Simulation summary

compound & symmetry & case & method & remark & result & measured \\
\hline
Nb$_{2}$W$_{2}$C$_{3}$ & I4/mmm & - & GGA-PBEsol & - & ρ 11.87 g/cm³; average nearest-neighbor distance ⟨d$_{NN}$⟩ 2.128 angstrom; cell length a 4.341 angstrom; c 8.750 angstrom; mean bond length between the W site and its 5 nearest neighbours 2.153 angstrom & - \\
GeBi$_{2}$Se$_{4}$ & R$\bar{3}$m & - & rev-vdW-DF2 & doubtful & cell length a 3.936 angstrom; c 40.18 angstrom & - \\
HfZrTi4N6 & P3m1 & - & GGA-PBEsol & - & cell length a 3.058 angstrom; c 14.93 angstrom; ρ 7.487 g/cm³; average nearest-neighbor distance ⟨d$_{NN}$⟩ 2.142 angstrom & - \\
Fe$_{2}$Ti$_{2}$Ba$_{2}$As$_{4}$O & I4/mmm & - & GGA-PBEsol & - & density of states within about 0.4 eV of the Fermi energy 0.659 states/eV per atom & - \\
ZnBeCd$_{4}$Se$_{2}$Te$_{4}$ & P3m1 & - & PET-OMAD-S (machine-learned potential) & - & cell volume per atom 29.2 Å³/atom & - \\
Cd$_{2}$OFCl & Cmme & with the lattice vectors of Pb$_{2}$OFCl & HSE06@PBE & - & calculated minimum direct energy gap 2.346 eV & - \\
Zn$_{3}$GeTe & Pmmm & - & LDA & doubtful & c 5.188 angstrom & - \\
niobium metal & - & under biaxial strain of -1.5% in the (001) plane & r2SCAN+SOC & - & cell volume per atom 17.8 Å³/atom & unstrained Nb (Im-3m): volume = 18.07 Å³/atom (diffraction) \\
Cd4S3Se & P3m1 & at 2 GPa & GGA-PBE & - & cell volume per atom 26.0 Å³/atom & - \\
perovskite FeTiO$_{3}$ & - & under biaxial strain of +1% in the (100) plane & GGA-PBEsol & not the ground state & longest O–X distance (X = first-shell neighbor) 2.055 angstrom; strain component in the direction normal to (100) -0.953 % & - \\
hexagonal-diamond Ge & P63/mmc & -1.2% biaxial strain in the (0001) plane & GGA-PBEsol & - & strain component in the direction normal to (0001) 0.437 % & - \\
Bi2InGaO6 & P-6m2 & at 4.5 GPa & PBE0@PBE & - & calculated minimum direct energy gap 3.861 eV & - \\